First-principles data

Compound & Symmetry & Case & Method & Remark & Result & lab value \\
\hline
Ni6ZnSn & P-6m2 & - & PBEsol+DMFT & - & largest screened d-shell local moment in the paramagnetic phase 0.169 μB; maximum equal-time d-shell moment 0.988 μB; quasiparticle mass renormalization 1.813 & - \\
S₂As₂O₉ & P2₁/c & - & DFT (LDA) & - & calculated VBM–CBM gap 4.29 eV & - \\
Mg2STe & I-42d & - & DFT-PBEsol & doubtful & hole effective mass (harmonic mean over directions) 0.737 m_0 & - \\
β-aluminum titanate & - & under uniaxial strain of +1% in the [001] direction & DFT-r2SCAN & - & a-axis length 3.581 Å; unit cell dimension b 9.341 Å; unit-cell edge length c 9.762 Å; density 3.699 g/cm^3; average nearest-neighbour interatomic distance 1.848 Å; shortest bond length from O to its first coordination sphere 1.827 Å & Al2TiO5 (orthorhombic pseudobrookite type, Cmcm): a = 3.593, b = 9.431, c = 9.637 Å (powder, 300 K, Cmcm setting, time-of-flight neutron diffraction, on the paper's own axes); unstrained Al2TiO5 (orthorhombic, Cmcm): density = 3.62 g/cm³ \\
In4AgAl3 & P4/mmm & - & PET-MAD-S 1.6 (machine-learned potential) & - & softest optical mode frequency at q = 0 (negative if unstable) 25.06 cm⁻¹ & - \\
Al3NiS6 & R-3 & - & DFT-PBEsol & - & formation energy from the elements -0.83 eV per atom & - \\
Au₂AgSn & P4/mmm & - & DFT (LDA) & - & density of states within about 0.2 eV of the Fermi energy 0.272 states/eV per atom; Fermi-surface average of v_F 10.23 10⁵ m/s & - \\
Ta4VW & Pmmm & - & GAM & - & V/N 17.1 Å^3/atom & - \\
SrPbSn2O6 & P42/mcm & - & MACE-MPA-0 (machine-learned potential) & - & frequency of the highest optical mode at Γ in the computed cell 699.5 cm⁻¹; relative energy vs. I-42m ordering 5.078 meV atom⁻¹ & - \\
scandium oxyiodide (ScOI) & C2/m & (100) biaxial strain, ε = -3% & r²SCAN+D3(BJ) & - & CBM effective mass 1.47 m_0 & - \\
Fe₂PtPdNi₂ & P4/mmm & - & PET-OMat-S (machine-learned potential) & - & K_0 159 GPa & - \\
Ir₃Al₃Si & R-3m & - & DFT-PBEsol & - & density of states within about 0.2 eV of the Fermi energy 0.444 states/eV per atom; VRH shear modulus G 81.26 GPa; aggregate Young's modulus Y (VRH) 215.9 GPa; elastic tensor component C11 345.0 GPa; elastic tensor component C12 167.2 GPa; elastic tensor component C13 129.2 GPa & - \\
Al4SiO8 & C2/m & -3.6% biaxial strain in the (001) plane & DFT-HSE06 & - & calculated direct band gap 7.266 eV; ⟨σ_∥⟩ (tension positive) -14.25 GPa & unstrained Al4SiO8 (mullite, Pbam): band gap = 7.7 eV (single crystal, 2:1-mullite) \\
anti-K2NiF4-type Ca₄Bi₂O & - & - & DFT-HSE06 & - & calculated VBM–CBM gap 1.48 eV & - \\
Cu5CoPd3Pt & Pmm2 & - & DFT-HSE06 & - & formation energy from the elements -0.17 eV per atom & - \\
Cr₂NbVO₈ & Pmmm & keeping the Ti₂NbVO₈ lattice & DFT-PBEsol & - & magnetic moment 0.50 Bohr magnetons per atom & - \\
ilmenite-type nickel(II) titanate & - & - & DFT-r2SCAN & not the ground state & V/N 10.0 Å^3/atom & volume = 10.08 Å³/atom (diffraction) \\
Zn₂HgS₂Te & I-4m2 & at 1.5 GPa & DFT-r2SCAN & - & hole effective mass (harmonic mean over directions) 0.222 m_0 & - \\
ThFe₂Si₂ & I4/mmm & under uniaxial strain of -2.4% in the [100] direction & optB86b-vdW & - & density of states within about 0.2 eV of the Fermi energy 0.635 states/eV per atom & - \\
VGa & Cmcm & - & AM05 & - & calculated VBM–CBM gap 0.00 eV & VGa (phase not stated): band gap = 0 eV (a metal, no gap) \\
RbCrS₂O₈ & P-3 & [0001], [1-100] shear strain component = +1.2% & DFT-HSE06 & doubtful & CBM effective mass 7.80 m_0 & - \\
Ru6PtNi2 & P-3m1 & at 6 GPa & TASK & - & density of states within about 0.2 eV of the Fermi energy 1.149 states/eV per atom & - \\
NaCu7O4 & C2/m & - & DFT-PBEsol & - & formation energy from the elements -0.51 eV per atom & - \\
Ba₄Pd & Pm-3m & - & HISS & - & Poisson's ratio (Voigt–Reuss–Hill average) 0.262; polycrystalline longitudinal sound velocity 2.486 km s⁻¹; aggregate shear-wave velocity V_S 1.413 km s⁻¹; Θ_D (elastic) 122.9 K & - \\
Co₂PdPt₄ & I4mm & - & MACE-MPA-0 (machine-learned potential) & without LO-TO splitting & highest-frequency Γ mode without LO–TO splitting 221 cm⁻¹ & - \\
In₆AsSb₅ & Pmm2 & - & TASK & - & calculated direct band gap 0.232 eV & - \\
HfLi₄Zn & F-43m & - & PET-OMat-S (machine-learned potential) & - & formation energy from the elements 0.22 eV per atom & - \\
Mn₂CuGe & P4/mmm & moments aligned ↑↑↓↓ & DFT-PBEsol & - & magnetic moment 0.00 Bohr magnetons per atom & - \\
TaRh & Cmmm & - & LAK & - & Fermi-surface average of v_F 4.652 10⁵ m/s & - \\
WCo₄NiSi₉ & R3m & - & MACE-MPA-0 (machine-learned potential) & - & VRH shear modulus G 68.94 GPa; aggregate Young's modulus Y (VRH) 183.8 GPa; elastic tensor component C11 281.8 GPa; elastic tensor component C12 137.5 GPa; elastic tensor component C13 126.3 GPa; elastic tensor component C33 307.9 GPa & - \\
MgSnAs2 & Cm & - & PET-MAD-S 1.6 (machine-learned potential) & - & VRH shear modulus G 20.41 GPa; aggregate Young's modulus Y (VRH) 53.54 GPa; Poisson's ratio (Voigt–Reuss–Hill average) 0.311; polycrystalline longitudinal sound velocity 4.135 km s⁻¹; aggregate shear-wave velocity V_S 2.164 km s⁻¹; Θ_D (elastic) 237.6 K & - \\
C₄H₉P₇ & P2₁/m & - & r²SCAN+D3(BJ) & - & V/N 13.8 Å^3/atom & - \\